Formula  Symmetry  System  Functional  Remark  Result  measured
GeBiSb3S7  P3m1  -  rev-vdW-DF2  -  ρ_calc 5.046 g cm⁻³; average nearest-neighbour interatomic distance 2.719 Å; length of lattice vector a 3.922 Å; unit-cell parameter c 21.52 Å; mean first-shell distance ⟨R⟩ for the S site 2.790 Å  -
alpha-LiAlO2  R-3m  -  PBE+D3(BJ)  -  electron band mass 0.51 mₑ  -
ordered Al0.5InGa0.5O3  R3, No. 146  -  PBE  -  Debye characteristic temperature from elastic data 525.0 K  -
ordered Sc0.8Al0.2N  I4/m, No. 87  -  MACE-MPA-0 (machine-learned potential)  -  E_f -1.74 eV atom⁻¹  -
SnO  Pmn21, No. 31  (010) in-plane biaxial strain of -3%, no out-of-plane cell relaxation  LDA  -  calculated lowest direct bandgap 1.656 eV  unstrained SnO (P4/nmm): smallest direct gap = 2.27 eV
ordered PbS0.5Se0.5  P4/nmm, No. 129  -  r²SCAN+rVV10  -  V/N 27.5 Å3/atom  -
ordered AlP0.5As0.25Sb0.25  Pmm2, No. 25  [001] axis strained by +3%, remaining dimensions unchanged  PBE  -  energy difference ΔE with respect to the unstrained lattice 6.824 meV per atom; uniaxial tensile stress (negative in compression) 3.054 GPa  -
Pt2Pd3Ge2Sn3  P3m1, No. 156  P = 6 GPa  SCAN  -  density of states within about 0.2 eV of the Fermi energy 0.436 states/eV per atom  -
ReBC  P63mc, No. 186  -  PET-OMat-S (machine-learned potential)  without LO-TO splitting  highest phonon wavenumber at q = 0 (without LO–TO splitting) 703 cm⁻¹  -
CaLaTi2O6  Fm-3m, No. 225  -  PBE  -  V/N 12.0 Å3/atom  -
In3PAs2  Imm2, No. 44  -  GFN1-xTB (tight binding)  -  Hill-averaged shear modulus GH 17.43 GPa; aggregate Young's modulus Y (VRH) 47.49 GPa; Poisson's ratio from the Hill-averaged bulk and shear moduli 0.362; empirically predicted hardness HV 2.632 GPa; isotropic aggregate VP 3.908 km s⁻¹; transverse acoustic velocity vT in polycrystalline form 1.816 km s⁻¹  -
BaSnO2  P4mm, No. 99  -  rev-vdW-DF2  -  ρ_calc 6.472 g cm⁻³; average nearest-neighbour interatomic distance 2.354 Å; length of lattice vector a 4.318 Å; unit-cell parameter c 3.964 Å; Ba-site bond length averaged over the 4 nearest neighbours 2.690 Å  -
ordered Ga0.625Al0.375As0.25Sb0.75  Pm, No. 6  -  PBEsol  -  d_min(As–first shell) 2.480 Å; largest As–ligand distance in the first coordination shell 2.536 Å  -
tetragonal TlS  I4/mcm, No. 140  P = 4 GPa  PBE  doubtful: the gap is so narrow that the bands may be crossed or inverted  calculated lowest direct bandgap 0.683 eV  TlS (TlS II, α-NaFeO2 type, R-3m): optical gap = 1.0 eV (298 K, metastable high-pressure phase, measured at ambient pressure; approximate, ±0.1 eV, optical absorption)
CaF2-type NiSi2  -  +1.2% strain applied along the [001] axis  RPBE  -  density of states within about 0.2 eV of the Fermi energy 0.308 states/eV per atom; mean carrier speed at the Fermi energy 6.874 10⁵ m/s; energy difference ΔE with respect to the unstrained lattice 0.421 meV per atom; uniaxial tensile stress (negative in compression) 0.672 GPa  -
Ge3Hf3N8  R-3m, No. 166  -  revPBE  doubtful: it includes the strain energy of another functional's geometry  E_f -0.62 eV atom⁻¹  -
TaWRu  P3m1, No. 156  -  PBE  -  ρ_calc 15.88 g cm⁻³; average nearest-neighbour interatomic distance 2.743 Å; length of lattice vector a 2.848 Å; unit-cell parameter c 6.935 Å; Ru-site bond length averaged over the 12 nearest neighbours 2.806 Å  -
CoNi2Ru  Cmmm, No. 65  -  PBE  -  ρ_calc 9.766 g cm⁻³; average nearest-neighbour interatomic distance 2.506 Å; length of lattice vector a 5.071 Å; cell length b 7.424 Å; unit-cell parameter c 2.506 Å; Ru-site bond length averaged over the 12 nearest neighbours 2.556 Å  -
ordered TiIn0.25Al0.75  Cmmm, No. 65  -  PBEsol  -  E_f -0.35 eV atom⁻¹  -
TiTaSiGe  Pmmm  +1% uniaxial strain along [100]  PET-OMAD-S (machine-learned potential)  -  V/N 15.5 Å3/atom  -
tetragonal BiOCl  -  P = 4 GPa  HSE06@PBE  doubtful: the step to a band edge, which was taken from another method's bands, may not hold here  calculated band-gap energy 3.69 eV  BiOCl (P4/nmm): band gap = 3.21 eV (undoped)
ordered In0.75Ga0.25P  P-43m, No. 215  under biaxial strain of -1% in the (001) plane  PBEsol  -  electron band mass 0.07 mₑ  -
GeSiO4  Cc  -  r²SCAN  -  calculated lowest direct bandgap 4.773 eV  -
2H-Si0.5Ge0.5  -  +1.2% strain applied along the [11-20] axis  PBEsol  -  lowest optical phonon frequency at Γ (imaginary shown as negative) 66.95 cm⁻¹  -
SnPtS4  P3m1, No. 156  under biaxial strain of +1.6% in the (0001) plane  PBE+D3(BJ)  without LO-TO splitting  highest phonon wavenumber at q = 0 (without LO–TO splitting) 340 cm⁻¹  -
GaSe  -  2D slab  PBE  -  ionization potential (IP) 5.81 eV  -
CdPTe3  C2/m  -  PBE+D3(BJ)  -  V/N 29.7 Å3/atom  -
demicheleite-(Cl) (BiSCl)  -  -  PBE+D3(BJ)  -  ρ_calc 6.054 g cm⁻³; average nearest-neighbour interatomic distance 2.730 Å; length of lattice vector a 7.779 Å; cell length b 3.987 Å; unit-cell parameter c 9.780 Å; Cl-site bond length averaged over the 2 nearest neighbours 2.920 Å  density = 6.04 g/cm³ (298 K, X-ray), a = 7.75, b = 3.994, c = 9.976 Å (powder X-ray diffraction, on the paper's own axes)
w-BN  P63mc  +2% biaxial strain in the (10-10) plane  LAK  -  V/N 6.2 Å3/atom  unstrained BN (F-43m): volume = 5.91 Å³/atom (diffraction)
Li8ZrO6  R-3, No. 148  -  PBEsol  -  length of lattice vector a 5.453 Å; unit-cell parameter c 15.41 Å; ρ_calc 3.047 g cm⁻³; average nearest-neighbour interatomic distance 1.928 Å; d_min(Li–first shell) 1.877 Å; largest Li–ligand distance in the first coordination shell 2.631 Å  density = 2.99 g/cm³
Al2In2BiAs2Sb  Pmm2, No. 25  -2% strain applied along the [010] axis  r²SCAN  -  calculated band-gap energy 0.00 eV  -
1T-ZrSe2  -  in the SnSe2 lattice  optB88-vdW  -  bulk modulus B 32 GPa  -